{"compound": "gold monoselenide", "space_group": "C2/m, no. 12", "method": "PET-MAD (a learned potential that was trained on r2SCAN), at its own relaxed structure and not DFT's", "formation energy [eV/atom]": -0.11, "observed": "formation enthalpy = -3.9 kJ/mol, or -0.02 eV/atom (β, 298 K)"}
{"compound": "C15 Laves phase Ir2Ce", "method": "r2SCAN+rVV10", "cohesive energy [eV per atom]": 7.31}
{"compound": "In3Ru", "space_group": "P42/mnm, no. 136", "method": "LDA", "longitudinal speed of sound [km/s]": 4.56, "transverse speed of sound [km/s]": 2.56, "Debye temperature [K]": 303, "observed": "Debye temperature = 258 K (single crystal, calorimetric, specific heat)"}
{"compound": "ZnLi2Ge", "space_group": "F-43m, no. 216", "method": "optB88-vdW", "lattice constant a [Å]": 6.154, "observed": "a = 6.123 Å (cubic, single crystal, 298 K, single-crystal X-ray diffraction)"}
{"compound": "HgGdCsSe3", "space_group": "Cmcm, no. 63", "method": "r2SCAN", "volume [Å³/atom]": 32.4, "observed": "volume = 30.58 Å³/atom (153 K, diffraction)"}
{"compound": "AuSrSi3", "space_group": "I4mm, no. 107", "method": "vdW-DF2", "lattice constant a [Å]": 4.599, "lattice constant c [Å]": 10.231, "observed": "a = 4.409, c = 9.947 Å"}
{"compound": "indium(III) phosphide", "system": "geometry from r2SCAN plus rVV10 nonlocal correlation", "method": "r2SCAN+rVV10 with independent particles and G0W0's gap", "remark": "at long wavelengths", "refractive index": 3.01, "birefringence": 0.000, "observed": "refractive index = 3.1"}
{"compound": "alamosite (lead metasilicate)", "method": "HSE06, corrected for spin-orbit coupling", "theoretical band gap [eV]": 4.10}
{"compound": "ErAG", "space_group": "Ia-3d, no. 230", "method": "B3LYP", "Debye temperature [K]": 633, "observed": "Debye temperature = 630 K"}
{"compound": "Ba3GeS5", "space_group": "Pnma, no. 62", "method": "optB88-vdW", "lattice constant a [Å]": 12.025, "lattice constant b [Å]": 9.589, "lattice constant c [Å]": 8.643, "observed": "a = 12.053, b = 9.55, c = 8.598 Å (296 K, diffraction, on the paper's own axes)"}
{"compound": "tetragonal barium acetylide", "system": "r²SCAN-relaxed geometry", "method": "RPA", "cohesive energy [eV per atom]": 5.53}
{"compound": "akimotoite (MgSiO3)", "space_group": "R-3", "method": "HSE06", "bulk modulus [GPa]": 213, "observed": "bulk modulus = 210 GPa (ilmenite, 298 K, adiabatic)"}
{"compound": "kagome-staircase nickel orthovanadate", "method": "vdW-DF-cx", "spin moment of Ni [μB]": 1.44, "observed": "ordered moment = 2.4 μB (single crystal, for Ni, 0.1 K, single-crystal neutron diffraction)"}
{"compound": "ZrCl4", "space_group": "P2/c", "method": "r2SCAN+D4", "formation energy [eV/atom]": -2.16, "observed": "formation enthalpy = -980.5 kJ/mol (single crystal, 298 K)"}
{"compound": "Lu", "space_group": "P63/mmc", "method": "B3LYP", "lattice constant a [Å]": 3.541, "lattice constant c [Å]": 5.639, "observed": "a = 3.503, c = 5.551 Å (hcp)"}
{"compound": "calcium metagermanate perovskite", "space_group": "Pnma, no. 62", "method": "HSE06+D3", "theoretical band gap [eV]": 4.23}